Computed values

1. Ti$_2$W$_5$ in Fmmm, orthorhombic, +1% uniaxial strain parallel to [100]: PBEsol unit-cell parameter a 3.178 Å, unit cell dimension b 4.474 Å, unit-cell parameter c 31.01 Å, density 15.29 g/cm3, mean nearest-neighbor separation 2.719 Å, d$_{min}$(W–first shell) 2.708 Å
2. HfZrSi$_2$O$_8$ in I$\bar{4}$m2, tetragonal, under biaxial strain of -4.5% in the (001) plane: PBEsol unit-cell parameter a 6.293 Å, unit-cell parameter c 6.188 Å, density 6.151 g/cm3, mean nearest-neighbor separation 1.683 Å, d$_{min}$(Si–first shell) 1.615 Å, longest Si–X distance (X = first-shell neighbor) 1.616 Å
3. tetragonal BaFe2As2 in I4/mmm: PBE (remark: doubtful) unit-cell parameter a 3.973 Å, unit-cell parameter c 12.65 Å, density 6.636 g/cm3, mean nearest-neighbor separation 2.547 Å [experiment: a = 3.962, c = 13.017 Å (tetragonal ThCr2Si2-type, powder, 297 K, X-ray diffraction)]
4. SnSSe in P21/m: r2SCAN+D3(BJ) unit-cell parameter a 6.115 Å, unit cell dimension b 3.745 Å, unit-cell parameter c 6.474 Å, density 5.147 g/cm3, mean nearest-neighbor separation 2.616 Å, lattice parameter β (conventional cell) 90.61 °
5. Mg$_2$Cd$_2$O$_3$S in P4/mmm, tetragonal: PBEsol unit-cell parameter a 3.390 Å, unit-cell parameter c 9.376 Å, density 5.447 g/cm3, mean nearest-neighbor separation 2.217 Å
6. Sr$_2$Mn$_2$GeO$_7$ in P$\bar{4}$2$_1$m, tetragonal: PBE+U unit-cell parameter a 8.278 Å, unit-cell parameter c 5.431 Å
7. TaNb2VO10 in P-4, -1.2% biaxial strain in the (001) plane: PBEsol unit-cell parameter a 6.755 Å, unit-cell parameter c 4.078 Å, density 5.155 g/cm3, mean nearest-neighbor separation 1.774 Å, d$_{min}$(V–first shell) 1.716 Å, longest V–X distance (X = first-shell neighbor) 1.716 Å
8. PtCdC2 in P4/nmm, at 15 GPa: PBE unit-cell parameter a 3.790 Å, density 10.99 g/cm3, mean nearest-neighbor separation 1.752 Å, relative volume change -9.613 %